Calculated properties

Calculations on BaCuSe3Y (Cmcm, No. 63) (-3% biaxial strain in (001), no Poisson relaxation) with GGA-PBEsol (remark: without LO-TO splitting) yield a maximum zone-center phonon frequency (no LO-TO splitting) of 217 cm-1.

Calculations on Au2Cu2SnSb (I4mm) (-2% biaxial strain in the (001) plane) with r²SCAN (remark: without LO-TO splitting) yield a maximum zone-center phonon frequency (no LO-TO splitting) of 170 cm-1.

Calculations on CuO (P42/mmc) (on the lattice of AgO) with BLYP (remark: without LO-TO splitting) yield a maximum zone-center phonon frequency (no LO-TO splitting) of 314 cm-1. Measurements on unstrained CuO (monoclinic tenorite, C2/c) find a highest zone-centre phonon of 633.5 cm⁻¹ (powder, in situ Raman).

With r²SCAN, we obtain for AlBP2 (R3m, No. 160) (remark: without LO-TO splitting) a maximum zone-center phonon frequency (no LO-TO splitting) of 712 cm-1.

Calculations on Fe2OsP8Ru (C2/m, No. 12) with HSE (remark: without LO-TO splitting) yield a maximum zone-center phonon frequency (no LO-TO splitting) of 522 cm-1.

Calculations on CuS (P6_3mc, No. 186) with PET-OMat-S (machine-learned potential) (remark: without LO-TO splitting) yield a maximum zone-center phonon frequency (no LO-TO splitting) of 315 cm-1. In experiments on CuS (P63/mmc), the highest zone-centre phonon is 475 cm⁻¹ (film, Raman spectroscopy).

With MACE-MPA-0 (machine-learned potential), we obtain for Cd4P2RbSb (R-3m, No. 166) (fixed RbCd4P2As cell) (remark: without LO-TO splitting) a maximum zone-center phonon frequency (no LO-TO splitting) of 254 cm-1.

With GGA-PBEsol, we obtain for Au6P3SeTe2 (Cm, No. 8) (remark: without LO-TO splitting) a maximum zone-center phonon frequency (no LO-TO splitting) of 293 cm-1.